Calculated properties

ordered W0.5Mo0.5Se2 in R3m was studied in vdW-DF-cx, where its calculated largest spacing between adjacent energy levels near the Fermi level equals 0.932 eV and its calculated E_LUMO − E_HOMO equals 0.932 eV. As measured, W0.5Mo0.5Se2 (monolayer, P63/mmc) has an optical gap of 1.57 eV (monolayer, 300 K, photoluminescence). ilmenite-type ZnGeO3 in R-3 was studied in revPBE0, where its calculated largest spacing between adjacent energy levels near the Fermi level equals 5.101 eV and its calculated E_LUMO − E_HOMO equals 5.101 eV. CoIr2Sc3 (10-10) in P-3m1 (3.9-Å-thick slab) was studied in HSE06, where its magnetization M equals 0.24 Bohr magnetons per atom. ordered Ga0.875Al0.125Te0.375Se0.625 in P3m1 was studied in BEEF-vdW, where its modulus of rigidity (Hill average) equals 10.90 GPa, its Young's modulus E in the Hill approximation equals 27.35 GPa, its second-order elastic constant C11 equals 69.55 GPa and its second-order elastic constant C12 equals 16.64 GPa. KNaO4PTl in I-4 was studied in r²SCAN (remark: doubtful: the cell and its end members may not have kept one structure), where its mixing energy relative to Na2TlPO4 and K2TlPO4 in the I-42m structure equals -10.52 meV/atom. CdCs2F6Ni in Fm-3m was studied in MACE-MPA-0 (machine-learned potential) (remark: not the ground state), where its modulus of rigidity (Hill average) equals 31.35 GPa, its Young's modulus E in the Hill approximation equals 79.00 GPa, its second-order elastic constant C11 equals 91.43 GPa, its second-order elastic constant C12 equals 36.57 GPa, its second-order elastic constant C44 equals 34.27 GPa and its highest Gamma-point phonon wavenumber of the calculated cell equals 418.1 cm^-1. Ag4In8La in C2/m was studied in GGA-PBEsol, where its a equals 11.46 angstrom, its b lattice parameter equals 9.891 angstrom, its c lattice constant equals 5.848 angstrom and its interaxial angle β in the conventional cell equals 120.1 deg. Cl6IrNaRb2 (11-20) in P-3m1 (7.0-Å-thick slab) was studied in HSE06, where its calculated direct band gap equals 3.815 eV. Within r²SCAN, Sn3SrTi (11-20) in P6_3/mmc (6.9-Å-thick slab) is found to have an average nearest-neighbor distance ⟨dNN⟩ of 2.922 angstrom, a separation of the film's two opposite outermost atomic planes of 6.621 angstrom and a smallest interatomic separation of 2.743 angstrom. Mo5Ta in C2/m was studied in r²SCAN, where its electronic DOS in a window of about ±0.4 eV centered on the Fermi energy equals 0.510 states/eV per atom, its modulus of rigidity (Hill average) equals 119.9 GPa, its Young's modulus E in the Hill approximation equals 312.2 GPa, its Voigt-Reuss-Hill Poisson ratio ν_VRH equals 0.302, its speed of sound (longitudinal, polycrystalline) equals 6.075 km s⁻¹ and its transverse elastic wave velocity in the polycrystal equals 3.235 km s⁻¹. Within r2SCAN+rVV10, a neutral selenium monovacancy in SeSr3Te2 in P-3m1 (24-atom simulation cell, with respect to the elemental phases) is found to have a formation enthalpy of 5.23 eV. Within HSE06, GaPt2SbZr2 in I-42d is found to have a calculated direct band gap of 1.414 eV and a direction-averaged hole mass mh (harmonic mean) of 0.510 m₀. Ni3Pt in R-3m was studied in r2SCAN+rVV10, where its electronic DOS in a window of about ±0.4 eV centered on the Fermi energy equals 1.133 states/eV per atom, its spin polarization near EF equals -71.66 % and its maximum site-projected spin moment equals 0.886 μ_B. heazlewoodite-type trinickel diselenide (10-10) (8.6-Å-thick slab) was studied in LDA, where its electronic DOS in a window of about ±0.2 eV centered on the Fermi energy equals 0.642 states/eV per atom. Al5AsNP3 (100) in Imm2 (3.8-Å-thick slab) was studied in LDA (remark: doubtful: it includes the strain energy of another functional's geometry), where its specific surface energy equals 0.93 J/m². Within LDA, Hf substituting for U in UWB4 in Cmmm (1 in 4) (remark: doubtful) is found to have a total spin magnetic moment of the cell of 0.000 μ_B.